1. BeO (space group P42/mnm, no. 136): MS-B86bl calculated minimum direct band gap 7.576 eV [experimental value: BeO (P63mc): band gap 10.59 eV (ground-state structure, not zinc-blende; at Γ)]
2. Mo3Cr (space group Immm, no. 71), (001) biaxial strain, ε = +2%: HSE06 lowest optical-branch frequency at the BZ center (negative for an imaginary mode) 145.1 cm^-1
3. Cs2ZnF5 (space group P4/mmm, no. 123): r2SCAN+SOC (remark: doubtful: the average over energy may be far from the value at the Fermi level itself, and can even change the other way) average DOS within approximately ±0.2 eV of the Fermi level 0.868 states/eV per atom
4. Rb2PtS2 (space group Immm, no. 71), at the lattice parameters of K2PtS2: r2SCAN average nearest-neighbour interatomic distance 2.720 Å, mean distance between the rubidium site and the 17 closest atoms 3.635 Å
5. TiSi3C4 (space group P3m1, no. 156): GFN1-xTB (tight binding) elastic stiffness coefficient c13 97.52 GPa, elastic stiffness coefficient c33 337.0 GPa, elastic stiffness coefficient c44 61.65 GPa, Voigt-Reuss-Hill Poisson ratio ν_VRH 0.292, longitudinal wave velocity of the polycrystalline aggregate 9.697 km/s, transverse elastic wave velocity in the polycrystal 5.255 km/s
6. Ti6Nb3NiPd2 (space group Cmmm, no. 65), under +2.25% shear between [100] and [001]: optB86b-vdW average DOS within approximately ±0.4 eV of the Fermi level 1.068 states/eV per atom
7. RbAu3S2 (space group P-3m1, no. 164), at the lattice parameters of RbAu3Se2: M06-2X calculated minimum direct band gap 5.117 eV
8. MnRh2Sb (space group Fm-3m, no. 225), at the lattice parameters of MnCo2Sb: PBEsol+SOC net spin moment 1.09 μB per atom
9. Ag8B3C (space group Pm-3m, no. 221): PET-OMAD-S (machine-learned potential) (remark: doubtful: the cell and its end members may not have kept one structure) energy of mixing ΔE_mix (reference states: Ag2B and Ag2C, both in space group Fm-3m) -7.503 meV per atom
10. V2ZnCu (space group P4mm, no. 99), at the lattice parameters of V2AuCu: HSE06 average DOS within approximately ±0.2 eV of the Fermi level 0.660 states/eV per atom, average Fermi velocity 4.600 10⁵ m/s
11. CsLuS2 (space group P63/mmc, no. 194): PET-OMat-S (machine-learned potential) lowest optical-branch frequency at the BZ center (negative for an imaginary mode) 32.10 cm^-1
12. CaAgF4 (space group I4/mcm): SCAN+rVV10 average DOS within approximately ±0.4 eV of the Fermi level 0.442 states/eV per atom
13. Cu2CdTiS4 (space group I-42m, no. 121), uniaxially strained by -1% along [100]: PBEsol (remark: doubtful) direction-averaged optical dielectric constant 11.19, polarization-averaged long-wavelength refractive index 3.345
14. CsVSe2 (space group C2/c, no. 15): PBEsol lowest optical-branch frequency at the BZ center (negative for an imaginary mode) 38.51 cm^-1
15. Y2Zn2AsSbO2 (space group P4mm, no. 99): r2SCAN effective mass of electrons 1.14 m_e
16. ZnSnSSe (space group P2/m): PBEsol Hill shear modulus 24.27 GPa, Hill Young's modulus E_H 65.26 GPa, highest Γ-point phonon frequency of the simulation cell 211.0 cm^-1, Voigt-Reuss-Hill Poisson ratio ν_VRH 0.344, longitudinal wave velocity of the polycrystalline aggregate 4.175 km/s, transverse elastic wave velocity in the polycrystal 2.034 km/s
17. GaAl2As3 (space group I-4m2), +2.4% biaxial strain in the (110) plane: HSE12 calculated minimum direct band gap 2.205 eV
18. TaW2MoAs4 (space group Pmm2, no. 25), at the lattice parameters of TaW2MoP4: HISS average DOS within approximately ±0.2 eV of the Fermi level 0.361 states/eV per atom
19. CaEu5Zn4Ga2 (space group I4/mmm): PBEsol energy of mixing ΔE_mix (reference states: Ca3Zn2Ga and Eu3Zn2Ga, both in space group P4/mmm) -1.773 meV per atom, Voigt-Reuss-Hill Poisson ratio ν_VRH 0.236, longitudinal wave velocity of the polycrystalline aggregate 3.341 km/s, transverse elastic wave velocity in the polycrystal 1.964 km/s, Debye temperature from elastic constants 224.1 K
20. AgRhSe2 (space group R3m): rSCAN (remark: doubtful: it includes the strain energy of another functional's geometry) formation energy from the elements -0.32 eV atom⁻¹
21. Ta2CoAl3 (space group R-3m, no. 166), uniaxially strained by +0.5% along [11-20]: PBEsol (remark: without LO-TO splitting) maximum zone-center phonon frequency (no LO-TO splitting) 548 cm^-1
22. Al2Te3 (space group Imm2): PBE0 calculated minimum direct band gap 2.482 eV [experimental value: Al2Te3 (hexagonal, P63mc): band gap 2.3 eV]
23. Na2CdSnSe4 (space group I-4, no. 82): PBEsol harmonic average of the effective mass of holes over crystal directions 0.471 m_e
24. NbRuRhGa (space group F-43m): r2SCAN formation energy from the elements -0.53 eV atom⁻¹
25. Mg2Hg3S4Se (space group R3m, no. 160): PET-OMAD-S (machine-learned potential) lowest optical-branch frequency at the BZ center (negative for an imaginary mode) 17.64 cm^-1
26. Na3LiBe2S4 (space group Cm, no. 8): PBEsol B_0 41 GPa
27. Mn3Si (space group Fm-3m, no. 225), uniaxially strained by -3.6% along [001]: PET-OMat-S (machine-learned potential) cell volume per atom 10.9 Å³ per atom [experimental value: unstrained Mn3Si (Fm-3m): volume 11.71 Å³/atom (diffraction)]
28. Mg4RhAg (space group P4/mmm, no. 123): HSE06 (remark: without LO-TO splitting) maximum zone-center phonon frequency (no LO-TO splitting) 338 cm^-1
29. LaZr2Ga2 (space group Fmmm, no. 69): vdW-DF-C09 average DOS within approximately ±0.4 eV of the Fermi level 1.115 states/eV per atom
30. YAu2Ge2 (space group I4/mmm, no. 139): r2SCAN density 10.55 g cm⁻³, average nearest-neighbour interatomic distance 2.655 Å, unit cell dimension a 4.332 Å, c lattice constant 10.53 Å, mean distance between the gold site and the 4 closest atoms 2.599 Å
31. diamond (C), uniaxially strained by -1% along [110]: r2SCAN cell volume per atom 5.6 Å³ per atom [experimental value: unstrained C (Fd-3m): volume 5.67 Å³/atom (283 K, diffraction)]
32. Ti3NbMoAl3 (space group P4mm, no. 99): r2SCAN average DOS within approximately ±0.2 eV of the Fermi level 1.038 states/eV per atom